Cu<sub>3</sub>InO<sub>2</sub> (#64), (110)-oriented surface, film thickness 6.9 Å by DFT-HSE06 -> E<sub>vac</sub> − E<sub>CBM</sub> 3.90 eV
Zn<sub>2</sub>Pd<sub>8</sub>P (#123) by r2SCAN+D3(BJ)-ATM -> mean density of states in a window of roughly ±0.4 eV centred on E<sub>F</sub> 0.625 states/eV per atom
GaIn<sub>6</sub>P<sub>4</sub>As<sub>3</sub> (#8), neutral point defect V<sub>As</sub> (next to 1 Ga and 3 In), 42-atom supercell, referenced to the pure elements by r2SCAN+D3(BJ) (remark: doubtful: it includes the strain energy of another functional's geometry) -> defect formation energy 2.87 eV
Ga<sub>2</sub>Ir<sub>3</sub>Fe (#123) by DFT-PBEsol -> incompressibility 251 GPa
α-MoO<sub>3</sub>, point defect Fe<sub>Mo</sub>, x_Fe = 6.25% by DFT (LDA) (remark: doubtful: the cells may differ in a second way, such as a distortion that only some of them made, so their differences needn't come from the stated change) -> calculated max. energy gap near E<sub>F</sub> 0.531 eV, calculated energy separation between the highest filled and lowest empty states 0.531 eV [expt.: undoped MoO3 (orthorhombic alpha-MoO3, Pnma): band gap = 3.2 eV]
Co<sub>7</sub>Mn (#123) by DFT-PBEsol -> mean density of states in a window of roughly ±0.4 eV centred on E<sub>F</sub> 1.494 states/eV per atom, spin polarization near the Fermi level -12.22 %, largest local spin magnetic moment μ<sub>spin</sub> 1.703 Bohr magnetons
ZrWN2 (P-6m2), Ti substituting for Zr, 1 in 8 by DFT-r2SCAN -> mean density of states in a window of roughly ±0.4 eV centred on E<sub>F</sub> 0.371 states/eV per atom
Ba3Sr2In4 (P-3m1), (10-11) surface, 18.4 Å film by DFT-r2SCAN -> mean density of states in a window of roughly ±0.2 eV centred on E<sub>F</sub> 0.680 states/eV per atom
PdNi5 (P-3m1), (10-10) surface, 8.8 Å film by DFT (LDA) -> mean density of states in a window of roughly ±0.2 eV centred on E<sub>F</sub> 1.784 states/eV per atom, spin polarization near the Fermi level -74.98 %, largest local spin magnetic moment μ<sub>spin</sub> 0.796 Bohr magnetons
PtTaHfS<sub>6</sub> (#8) by rev-vdW-DF2 (remark: doubtful: it relaxed to a cell whose proportions differ from the given one's by over 8%) -> cell volume per atom 20.1 Å3/atom
Np<sub>2</sub>Se<sub>5</sub> (#137), (001)-oriented surface, film thickness 5.2 Å by DFT-r2SCAN (remark: doubtful: the k-mesh, or the interpolation on it, may be too coarse) -> net magnetic moment μ 1.05 μ_B/atom
ZnTaTiC, thin (11-20)-oriented layer, about 9 Å thick, orientation given in the ordered crystal's axes, with aluminum in place of the outermost titanium by DFT-PBEsol -> mean density of states in a window of roughly ±0.2 eV centred on E<sub>F</sub> 0.503 states/eV per atom
VCl<sub>3</sub> (#162), two-dimensional crystal, 1L nanosheet by rVV10 -> formation energy -1.40 eV per atom
MgZnSSe (R3m), (11-20) surface, 8.0 Å film by DFT-PBEsol -> E<sub>vac</sub> − E<sub>CBM</sub> 3.56 eV
Bi<sub>2</sub>SeSCl<sub>2</sub> (#26) by r2SCAN+D4 -> cell volume per atom 27.5 Å3/atom
CrAg<sub>2</sub>O<sub>2</sub> (#164) by DFT-HSE06 -> calculated band gap 0.00 eV
In (#213), (001)-oriented surface, film thickness 6.0 Å by r2SCAN+rVV10 -> calculated band gap 0.00 eV [expt.: bulk In (I4/mmm): band gap = 0 eV (a metal, no gap)]
Fr<sub>4</sub>OCl<sub>2</sub> (#139), point defect F<sub>O</sub>, 1 of 5 replaced by DFT-HSE06 (remark: doubtful) -> M<sub>tot</sub> per cell 0.999 Bohr magnetons
InAg<sub>2</sub>MgBa (#119) by DFT-HSE06 -> mean density of states in a window of roughly ±0.2 eV centred on E<sub>F</sub> 0.461 states/eV per atom
AlP (P42/mnm), (001) surface, 3.9 Å film by DFT-HSE06 -> avg. NN distance r<sub>NN</sub> 2.267 Å, separation of the film's two opposite outermost atomic planes 2.318 Å, min. internuclear distance 2.267 Å
Pd<sub>7</sub>Pt<sub>3</sub> (#2), point defect Ag<sub>Pd</sub> (site 1 of 4), 1 of 21 replaced by PET-OMat-S (machine-learned potential) -> energy of substitution 0.10 eV
Cd<sub>3</sub>PbS<sub>3</sub>Se (#8), neutral point defect V<sub>Se</sub> (site 2 of 2), 32-atom supercell, referenced to the pure elements by MACE-MPA-0 (machine-learned potential) -> defect formation energy 1.90 eV
Al<sub>3</sub>MoNb<sub>12</sub> (#47), point defect Ga<sub>Al</sub> (site 1 of 2), 1 of 6 replaced by DFT-r2SCAN -> energy of substitution -0.07 eV
Pt3TeS4Se (R3), sheet, 2 layers by r2SCAN+D3(BJ) -> cleavage energy 0.53 J m-2